First-principles data

PtCs<sub>2</sub>IBr<sub>3</sub> (Amm2, no. 38), Te-for-I substitution (Te<sub>I</sub>), sublattice concentration 1/4 | r2SCAN+D3(BJ)-ATM | calculated max. energy gap near E<sub>F</sub>: 0.786 eV | calculated gap between the highest occupied and lowest unoccupied levels: 0.428 eV
TiZrHfN<sub>3</sub> (010) (Imm2, no. 44), 6.7 Å thick layer | LDA (remark: doubtful: it includes the strain energy of another functional's geometry) | surface energy: 1.89 J m⁻²
LiCdO2 (R-3m), (11-20) surface, 9.6 Å film | vdW-DF-C09 | average DOS within approximately ±0.2 eV of the Fermi level: 0.875 states/eV per atom
NbTaO<sub>5</sub> (Pm, no. 6), neutral missing Nb atom (v<sub>Nb</sub>), 28-atom simulation cell | GGA-PBE (remark: doubtful: the moment doesn't fit the electron count, so bands are partly filled on this k-mesh) | total magnetic moment per cell: 0.556 μB | largest local magnetic moment (spin contribution): 0.241 μB
Zn<sub>2</sub>CdMgO<sub>4</sub> (010) (Cm, no. 8), 6.6 Å thick layer | GGA-PBEsol | mean distance to the closest neighbouring atom: 1.937 Å | height difference between the highest and lowest nuclei in the film: 5.252 Å | min. internuclear distance: 1.874 Å
GeSi<sub>5</sub>N<sub>8</sub> (Pm, no. 6) | PET-OMAD-S (machine-learned potential) | formation enthalpy: -1.07 eV per atom
TiNbO4, (100) film, about 10 Å thick ({110} on the underlying tetragonal axes), with S for the outermost O | GGA-PBE | average DOS within approximately ±0.2 eV of the Fermi level: 0.452 states/eV per atom | near-E<sub>F</sub> spin polarization: 33.23 % | largest local magnetic moment (spin contribution): 0.500 μB
Al<sub>2</sub>YLaO<sub>6</sub> (P4/mmm, no. 123) | PBE0+D3(BJ) (remark: doubtful: it includes the strain energy of another functional's geometry) | enthalpy of mixing ΔH<sub>mix</sub> from the Pm-3m end members LaAlO<sub>3</sub> and YAlO<sub>3</sub>: 4.955 meV/atom
Ni<sub>17</sub>Th<sub>2</sub> (P6<sub>3</sub>/mmc, no. 194), neutral missing Th atom (v<sub>Th</sub>) (20-fold site), 38-atom cell, Th-rich growth conditions | r²SCAN | ΔE<sub>f</sub>: 5.65 eV
zinc-blende CdTe (F-43m) | PET-OMAD-S (machine-learned potential) | mean atomic volume: 34.3 Å^3/atom [experiment: volume 34.01 Å³/atom (diffraction)]
orthorhombic silicon disulfide, O-for-S substitution (O<sub>S</sub>), sublattice concentration 1/24 | PBE+D3(BJ) | unit-cell parameter a: 5.304 Å | b lattice parameter: 9.701 Å | unit-cell edge length c: 5.474 Å | doped-site bond distance d<sub>avg</sub>, averaged over the 2 nearest neighbours: 1.681 Å | relative variation of the volume per atom: -0.952 %
Zn<sub>3</sub>MgO<sub>4</sub> (Cm, no. 8) | PBE0@PBE | calculated lowest direct band-gap energy E<sub>dir</sub>: 3.880 eV [experiment: Zn3MgO4 (alloy, P63mc): band gap 3.83 eV (film, optical absorption)]
RePtS2Te2 (Imm2) | GGA-PBEsol | average DOS within approximately ±0.4 eV of the Fermi level: 0.472 states/eV per atom
ZrSeTe (P3m1, no. 156), sheet, 2 ML | optB88-vdW (remark: doubtful) | vacuum work function: 5.04 eV
MoTaS<sub>4</sub> (C2/m, no. 12), sheet, 2 ML | rev-vdW-DF2 | energy of cleavage: 0.43 J m⁻²
Ga2AlAs2Sb (Pmn21), (100) surface, 8.2 Å film | LDA (remark: doubtful: it includes the strain energy of another functional's geometry) | surface energy: 0.75 J m⁻²